rVV10 gives SrBi$_2$O$_4$ (R$\bar{3}$m) (uniaxially strained by +1.5% along [11$\bar{2}$0]) (remark: without LO-TO splitting) a maximum zone-center phonon frequency (no LO-TO splitting) of 638 cm⁻¹.
DFT (r2SCAN) predicts that NaBO2 (Cmc21) (+3% uniaxial strain along [010]) (remark: without LO-TO splitting) has a maximum zone-center phonon frequency (no LO-TO splitting) of 1460 cm⁻¹.
DFT (r2SCAN) predicts that ordered Sn$_{0.25}$Si$_{0.75}$ (P$\bar{4}$m2) (at 1 gigapascals) has a lowest optical-branch frequency at the BZ center (negative for an imaginary mode) of 105.4 cm⁻¹.
SevenNet-0 (machine-learned potential) predicts that selenious anhydride (Ama2) (remark: doubtful: it relaxed to a cell whose proportions differ from the given one's by over 8%) has a cell volume per atom of 16.6 Å3/atom. In the lab, SeO2 (P42/mbc) shows a volume of 14.75 Å³/atom (286 K, diffraction).
r2SCAN+rVV10 gives Cd$_3$Pd$_3$Zn$_2$ (Immm) an E$_{form}$ of -0.38 eV per atom.
MS-B86bl predicts that ZrTi2Se3H3I3 (Cm) (remark: doubtful: it includes the strain energy of another functional's geometry) has an E$_{form}$ of -0.74 eV per atom.
DFT (r2SCAN) predicts that Ga2PAs (P3m1) (remark: without LO-TO splitting) has a maximum zone-center phonon frequency (no LO-TO splitting) of 380 cm⁻¹.
WC predicts that RbIrSe$_2$ (R$\bar{3}$m) has a CBM effective mass of 0.28 m₀.